Simulation summary

Q: What does BEEF-vdW give for cubic MnV$_{2}$O$_{4}$?
A: The aggregate shear modulus is 29.4 GPa, the orientation-averaged Young's modulus is 83.1 GPa, the polycrystalline Poisson's ratio ν is 0.413, the C11 is 182 GPa, the C12 is 149 GPa and the C13 is 149 GPa.

Q: What does optB88-vdW give for W$_{5}$B$_{21}$ [No. 176]?
A: The aggregate shear modulus is 235 GPa, the orientation-averaged Young's modulus is 551 GPa and the polycrystalline Poisson's ratio ν is 0.170.

Task: estimate the r2SCAN meta-GGA result for clinopyroxene CaFeSi$_{2}$O$_{6}$.
Answer: aggregate shear modulus 55.3 GPa, orientation-averaged Young's modulus 144 GPa, polycrystalline Poisson's ratio ν 0.298, C11 217 GPa, C12 90.8 GPa and C13 69.3 GPa
In the lab, it shows a shear modulus of 61 GPa (hedenbergite, single crystal, 298 K, isotropic average).

Task: estimate the HSE06 hybrid DFT result for KCN [Pmmn].
Answer: aggregate shear modulus 5.82 GPa, orientation-averaged Young's modulus 15.6 GPa and polycrystalline Poisson's ratio ν 0.338

Task: estimate the PBE+U result for BiMn2O5 [Pbam].
Answer: aggregate shear modulus 61.7 GPa, orientation-averaged Young's modulus 158 GPa, polycrystalline Poisson's ratio ν 0.285, C11 134 GPa, C12 91.9 GPa and C13 73.7 GPa

Task: estimate the RPBE result for CsCl-type TlCl.
Answer: aggregate shear modulus 3.75 GPa, orientation-averaged Young's modulus 10.4 GPa, polycrystalline Poisson's ratio ν 0.382, C11 32.2 GPa, C12 5.8 GPa and C13 5.8 GPa
In the lab, it shows a shear modulus of 9 GPa, a Young's modulus of 25 GPa, a Poisson's ratio of 0.33, a C11 of 40.3 GPa (cubic, single crystal, 298 K) and a C12 of 15.3 GPa (single crystal).

Q: What does revPBE give for rutile MgF$_{2}$?
A: The aggregate shear modulus is 46.9 GPa, the orientation-averaged Young's modulus is 118 GPa, the polycrystalline Poisson's ratio ν is 0.260, the C11 is 115 GPa, the C12 is 67.0 GPa and the C13 is 51.3 GPa.
Measurements on MgF2 (P42/mnm) find a shear modulus of 54.66 GPa (tetragonal), a Young's modulus of 114 GPa (polycrystal), a Poisson's ratio of 0.269, a C11 of 140.2 GPa (sellaite, single crystal), a C12 of 88 GPa (single crystal) and a C13 of 62 GPa (single crystal).

Task: estimate the r2SCAN+D4 result for scheelite-type BaWO4 [I41/a].
Answer: aggregate shear modulus 26.8 GPa, orientation-averaged Young's modulus 70.8 GPa, polycrystalline Poisson's ratio ν 0.320, C11 102 GPa, C12 60.5 GPa and C13 45.7 GPa

Task: estimate the r2SCAN+D3 result for rock-salt CrN [Fm-3m].
Answer: aggregate shear modulus 198 GPa, orientation-averaged Young's modulus 478 GPa, polycrystalline Poisson's ratio ν 0.209, C11 630 GPa, C12 95.9 GPa and C13 95.9 GPa
Experiment gives CrN (Fm-3m) a Young's modulus of 400 GPa (298 K). Experiment gives CrN (Fm-3m) a Poisson's ratio of 0.22 (film) and a C11 of 540 GPa (film, X-ray diffraction strain analysis of a polycrystalline coating).

Q: What does rVV10 give for SmScO3 [Pnma]?
A: The aggregate shear modulus is 83.2 GPa, the orientation-averaged Young's modulus is 214 GPa, the polycrystalline Poisson's ratio ν is 0.285, the C11 is 289 GPa, the C12 is 113 GPa and the C13 is 122 GPa.

Task: estimate the RPBE result for C54 TiSi$_{2}$.
Answer: aggregate shear modulus 108 GPa, orientation-averaged Young's modulus 256 GPa, polycrystalline Poisson's ratio ν 0.186, C11 298 GPa, C12 25.1 GPa and C13 80.2 GPa
When TiSi2 (Fddd) is measured, the shear modulus is 115 GPa, the Young's modulus is 255.6 GPa (orthorhombic) and the Poisson's ratio is 0.24.

Q: What does r2SCANh give for NbSe$_{3}$ [No. 11] (remark: perhaps far from converged in the k-mesh)?
A: The aggregate shear modulus is 21.0 GPa, the orientation-averaged Young's modulus is 51.5 GPa, the polycrystalline Poisson's ratio ν is 0.227, the C11 is 31.8 GPa, the C12 is 9.9 GPa and the C13 is 16.0 GPa.
Experimentally, it has a Young's modulus of 250 GPa (298 K, along chain axis, vibrating reed).

Task: estimate the optB88-vdW result for β-K2SO4-type Tl$_{2}$SeO$_{4}$.
Answer: aggregate shear modulus 7.57 GPa, orientation-averaged Young's modulus 20.9 GPa, polycrystalline Poisson's ratio ν 0.381, C11 49.6 GPa, C12 24.3 GPa and C13 18.7 GPa

Q: What does HSEsol give for B2 MgAg?
A: The aggregate shear modulus is 32.1 GPa, the orientation-averaged Young's modulus is 83.6 GPa, the polycrystalline Poisson's ratio ν is 0.302, the C11 is 88.9 GPa, the C12 is 61.0 GPa and the C13 is 61.0 GPa.
Experiment gives it a C11 of 85.35 GPa (beta', single crystal, 200 K) and a C12 of 56.35 GPa (beta', single crystal, 300 K).

Q: What does SCAN give for TbB$_{4}$ [No. 127]?
A: The aggregate shear modulus is 152 GPa, the orientation-averaged Young's modulus is 360 GPa, the polycrystalline Poisson's ratio ν is 0.183, the C11 is 470 GPa, the C12 is 80.4 GPa and the C13 is 36.3 GPa.

Q: What does HSE06 hybrid DFT give for strontianite (SrCO$_{3}$) [No. 62]?
A: The aggregate shear modulus is 31.3 GPa, the orientation-averaged Young's modulus is 80.2 GPa, the polycrystalline Poisson's ratio ν is 0.281, the C11 is 75.4 GPa, the C12 is 31.3 GPa and the C13 is 40.4 GPa.
In experiments on SrCO3 (Pnma), the shear modulus is 32 GPa (strontianite (aragonite type), single crystal, 298 K, from single-crystal stiffnesses, Brillouin spectroscopy).

Q: What does revPBE give for rock-salt KI?
A: The aggregate shear modulus is 4.81 GPa, the orientation-averaged Young's modulus is 12.1 GPa, the polycrystalline Poisson's ratio ν is 0.255, the C11 is 17.2 GPa, the C12 is 3.7 GPa and the C13 is 3.7 GPa.
In experiments on KI (Fm-3m), the shear modulus is 5.97 GPa (rock salt, single crystal, 295 K, Hill average of single-crystal constants, ultrasonic pulse), the Young's modulus is 15.34 GPa (NaCl structure, polycrystal, 298 K, Voigt-Reuss-Hill average of single-crystal constants, from single-crystal elastic constants), the Poisson's ratio is 0.3, the C11 is 27.4 GPa (cubic, single crystal, 298 K) and the C12 is 4.4 GPa (single crystal, 298 K).

Task: estimate the optB88-vdW result for rhombohedral Sb.
Answer: aggregate shear modulus 24.0 GPa, orientation-averaged Young's modulus 58.7 GPa, polycrystalline Poisson's ratio ν 0.223, C11 90.3 GPa, C12 22.6 GPa and C13 21.0 GPa
As measured, it has a shear modulus of 19.61 GPa (polycrystal, 298 K), a Young's modulus of 78.5 GPa (A7), a Poisson's ratio of 0.33 (293 K), a C11 of 101.3 GPa (single crystal, 295 K), a C12 of 30.9 GPa (295 K, quoted from Pace et al.) and a C13 of 27.6 GPa (α-As type).

Task: estimate the optB88-vdW result for Ti$_{3}$SiC$_{2}$ MAX phase.
Answer: aggregate shear modulus 137 GPa, orientation-averaged Young's modulus 330 GPa, polycrystalline Poisson's ratio ν 0.201, C11 361 GPa, C12 90.0 GPa and C13 102 GPa
As measured, Ti3SiC2 (P63/mmc) has a shear modulus of 143.8 GPa, a Young's modulus of 343 GPa (300 K, resonant ultrasound spectroscopy) and a Poisson's ratio of 0.2 (polycrystal).

Q: What does SCAN give for calcite CaCO3 [R-3c]?
A: The aggregate shear modulus is 32.1 GPa, the orientation-averaged Young's modulus is 85.5 GPa, the polycrystalline Poisson's ratio ν is 0.332, the C11 is 160 GPa, the C12 is 72.2 GPa and the C13 is 62.2 GPa.
In experiments on it, the shear modulus is 31.8 GPa, the Young's modulus is 84.3 GPa (calcite), the Poisson's ratio is 0.31 (calcite, isotropic average), the C11 is 137.4 GPa (calcite, single crystal, 298 K), the C12 is 57.1 GPa (calcite, single crystal, 298 K) and the C13 is 51.1 GPa (calcite).

Task: estimate the DFT-LDA result for beta-K$_{2}$SO$_{4}$.
Answer: aggregate shear modulus 20.8 GPa, orientation-averaged Young's modulus 53.6 GPa, polycrystalline Poisson's ratio ν 0.287, C11 79.9 GPa, C12 29.2 GPa and C13 27.2 GPa
As measured, it has a shear modulus of 17.4 GPa, a Young's modulus of 44.1 GPa and a Poisson's ratio of 0.27.

Task: estimate the rVV10 result for EuO [No. 225].
Answer: aggregate shear modulus 64.8 GPa, orientation-averaged Young's modulus 162 GPa, polycrystalline Poisson's ratio ν 0.246, C11 218 GPa, C12 50.2 GPa and C13 50.2 GPa
Experiment gives it a C11 of 192 GPa (single crystal, 78 K, ultrasonic velocities) and a C12 of 42.5 GPa (single crystal, 78 K, ultrasonic velocities).

Task: estimate the PBE+D3 result for rutile MnF$_{2}$ (remark: D3 may have made this false).
Answer: aggregate shear modulus 26.7 GPa, orientation-averaged Young's modulus 72.9 GPa, polycrystalline Poisson's ratio ν 0.364, C11 101 GPa, C12 82.8 GPa and C13 73.4 GPa
Experimentally, it has a shear modulus of 29.99 GPa (rutile, 293 K, Hill average of single-crystal constants, pulse ultrasonic), a Poisson's ratio of 0.346 (rutile, 298 K, Hill average from single-crystal elastic constants, ultrasonic pulse), a C11 of 100.2 GPa (rutile, single crystal, resonance frequency), a C12 of 78 GPa (rutile, single crystal, resonance frequency) and a C13 of 70.7 GPa (rutile, single crystal, 300 K, ultrasonic velocity).

Q: What does HSEsol give for WB4 [P63/mmc]?
A: The aggregate shear modulus is 244 GPa, the orientation-averaged Young's modulus is 586 GPa, the polycrystalline Poisson's ratio ν is 0.198, the C11 is 612 GPa, the C12 is 134 GPa and the C13 is 105 GPa.

Q: What does r2SCAN meta-GGA give for rhombohedral PrAlO$_{3}$?
A: The aggregate shear modulus is 127 GPa, the orientation-averaged Young's modulus is 316 GPa, the polycrystalline Poisson's ratio ν is 0.244, the C11 is 376 GPa, the C12 is 137 GPa and the C13 is 97.8 GPa.

Task: estimate the GGA-PBEsol result for PrRu4P12 [Im-3].
Answer: aggregate shear modulus 105 GPa, orientation-averaged Young's modulus 264 GPa, polycrystalline Poisson's ratio ν 0.255, C11 318 GPa, C12 111 GPa and C13 111 GPa

Q: What does optB88-vdW give for matlockite-type BaClF?
A: The aggregate shear modulus is 20.9 GPa, the orientation-averaged Young's modulus is 54.8 GPa, the polycrystalline Poisson's ratio ν is 0.309, the C11 is 77.1 GPa, the C12 is 28.0 GPa and the C13 is 38.0 GPa.
In the lab, it shows a C11 of 71.9 GPa (sound velocities), a C12 of 28.2 GPa (sound velocities) and a C13 of 31.9 GPa (sound velocities).

Q: What does r2SCAN+D4 give for scheelite ZrGeO$_{4}$?
A: The aggregate shear modulus is 99.6 GPa, the orientation-averaged Young's modulus is 261 GPa, the polycrystalline Poisson's ratio ν is 0.312, the C11 is 426 GPa, the C12 is 182 GPa and the C13 is 142 GPa.

Q: What does r2SCAN+rVV10 give for alpha-SnSe?
A: The aggregate shear modulus is 19.5 GPa, the orientation-averaged Young's modulus is 48.4 GPa, the polycrystalline Poisson's ratio ν is 0.237, the C11 is 56.3 GPa, the C12 is 12.1 GPa and the C13 is 17.5 GPa.
Measurements on it find a shear modulus of 16 GPa (α), a Young's modulus of 26.4 GPa (ultrasonic pulse echo) and a Poisson's ratio of 0.22 (α).

Task: estimate the LAK result for inverse spinel MgFe$_{2}$O$_{4}$ [No. 74].
Answer: aggregate shear modulus 85.5 GPa, orientation-averaged Young's modulus 222 GPa and polycrystalline Poisson's ratio ν 0.295
As measured, MgFe2O4 (alloy, Fd-3m) has a shear modulus of 80.1 GPa (ultrasonics at 300 MPa).

Q: What does MS2 give for magnesite (MgCO$_{3}$)?
A: The aggregate shear modulus is 71.4 GPa, the orientation-averaged Young's modulus is 178 GPa, the polycrystalline Poisson's ratio ν is 0.246, the C11 is 270 GPa, the C12 is 75.2 GPa and the C13 is 60.4 GPa.
Measurements on it find a shear modulus of 69.9 GPa (Brillouin scattering), a Young's modulus of 169.7 GPa (magnesite), a Poisson's ratio of 0.247 (magnesite), a C11 of 259 GPa (magnesite), a C12 of 75.6 GPa (ultrasonic) and a C13 of 58.8 GPa (magnesite).

Task: estimate the GGA-PBEsol result for A15 Nb$_{3}$Sn.
Answer: aggregate shear modulus 36.4 GPa, orientation-averaged Young's modulus 102 GPa, polycrystalline Poisson's ratio ν 0.404, C11 232 GPa, C12 151 GPa and C13 151 GPa
Measurements on it find a Young's modulus of 130 GPa (A15, polycrystal, 300 K, reacted layer, about 1-2 at.% Cu, slightly Sn-poor, vibrating reed), a C11 of 253.8 GPa (single crystal, 300 K, 24.5 at.% Sn, ultrasonic) and a C12 of 112.4 GPa (A15, single crystal).